Simulation summary

compound	space group	system	method	calculated bandgap [eV]	experiment
CeIn	P4/mmm	-	DFT (LDA)	0.00	-
Tl2CdSnSe4	I-42m	start: r²SCAN	GW (G₀W₀@r2SCAN)	1.54	band gap 1.32 eV (300 K, optical absorption)
Nb₄FeSi	P4/mcc	-	DFT-r2SCAN	0.00	-
RbLuSe2	R-3m	-	G0W0 with spin-orbit coupling	3.42	-
half-Heusler YPdSb	-	-	r2SCAN+rVV10	0.28	-
Cs₂AgLuBr₆	Fm3̄m	-	DFT-HSE06	4.38	-
KZnSb	P6₃/mmc	-	DD-RSH-CAM with spin-orbit coupling	1.42	-
Zn₃BeSe₄	P4̄3m	-	DFT-HSE06	3.05	-
Tl₂CdSnTe₄	I4̄2m	-	DFT-HSE06	0.76	-
NaTaN2	R-3m	-	DD-r2SCANH with spin-orbit coupling	2.32	-
RbCu₂TaSe₄	Ama2	-	DD-r2SCANH with spin-orbit coupling	3.02	-
reidite (ZrSiO₄)	I4₁/a	-	DFT-HSE06	5.98	ZrSiO4 (phase not stated): band gap 6.5 eV (approximate)